Computed values

Within PET-OMAD-S (machine-learned potential), TlAlSb<sub>2</sub> (space group No. 115) is found to have an elastic constant C44 of 25.77 GPa, a Poisson's ratio (Hill average) of 0.308, a longitudinal speed of sound in a polycrystal of 3.399 km/s, a transverse speed of sound in a polycrystal of 1.790 km/s and an elastic Debye temperature of 186.6 K.

NiAs-type AlAs (space group P63/mmc) was studied in PET-MAD-S 1.6 (machine-learned potential), where its elastic constant C44 equals 15.61 GPa.

Within SevenNet-l3i5 (machine-learned potential), Co2Ni2SiGe (space group P3m1) is found to have an elastic constant C44 of 36.83 GPa.

NbSiC<sub>2</sub> (space group No. 186) was studied in PET-MAD-S 1.6 (machine-learned potential), where its elastic constant C44 equals 66.31 GPa.

Within PET-OMat-S (machine-learned potential), ScPt<sub>2</sub>In<sub>3</sub> (space group No. 160) is found to have an elastic constant C44 of 20.54 GPa, a Poisson's ratio (Hill average) of 0.379, a longitudinal speed of sound in a polycrystal of 3.543 km/s, a transverse speed of sound in a polycrystal of 1.566 km/s and an elastic Debye temperature of 186.4 K.

Within PET-OMat-S (machine-learned potential), LaSc<sub>2</sub>N<sub>3</sub> (space group No. 164) is found to have an elastic constant C44 of 104.0 GPa.

Ti<sub>4</sub>VN<sub>5</sub> (space group No. 166) was studied in GFN1-xTB (tight binding), where its elastic constant C44 equals 103.6 GPa, its Poisson's ratio (Hill average) equals 0.311, its longitudinal speed of sound in a polycrystal equals 7.708 km/s, its transverse speed of sound in a polycrystal equals 4.037 km/s and its elastic Debye temperature equals 655.1 K.

Pr<sub>2</sub>MnN<sub>2</sub>Cl<sub>2</sub> (space group No. 139) was studied in MACE-MPA-0 (machine-learned potential), where its elastic constant C44 equals 20.45 GPa, its Poisson's ratio (Hill average) equals 0.251, its longitudinal speed of sound in a polycrystal equals 4.320 km/s, its transverse speed of sound in a polycrystal equals 2.491 km/s and its elastic Debye temperature equals 313.6 K.

Within MACE-MPA-0 (machine-learned potential), Zn<sub>2</sub>ScAl<sub>3</sub>O<sub>8</sub> (space group No. 166) is found to have an elastic constant C44 of 73.61 GPa, a Poisson's ratio (Hill average) of 0.293, a longitudinal speed of sound in a polycrystal of 8.192 km/s, a transverse speed of sound in a polycrystal of 4.429 km/s and an elastic Debye temperature of 674.5 K.

Within rev-vdW-DF2, 1T-PtSe2 (space group P-3m1) is found to have an elastic constant C44 of 36.41 GPa.

AlBNP (space group No. 156) was studied in PET-OMat-S (machine-learned potential), where its elastic constant C44 equals 65.00 GPa, its Poisson's ratio (Hill average) equals 0.228, its longitudinal speed of sound in a polycrystal equals 9.940 km/s, its transverse speed of sound in a polycrystal equals 5.898 km/s and its elastic Debye temperature equals 857.9 K.

Within BLYP+D3(BJ), Mg<sub>3</sub>Sb<sub>2</sub> (magnesium antimonide) (space group No. 164) (constrained to the Mg<sub>3</sub>Bi<sub>2</sub> lattice) is found to have an elastic constant C44 of 11.53 GPa, a Poisson's ratio (Hill average) of 0.317, a longitudinal speed of sound in a polycrystal of 3.688 km/s, a transverse speed of sound in a polycrystal of 1.911 km/s and an elastic Debye temperature of 212.7 K. Experimentally, unstrained Mg3Sb2 (P-3m1) has a longitudinal speed of sound of 3.794 km/s (polycrystal, resonant ultrasound spectroscopy), a transverse speed of sound of 1.98 km/s and a Debye temperature of 241 K (single crystal, calorimetric, T^3 term of low-temperature heat capacity).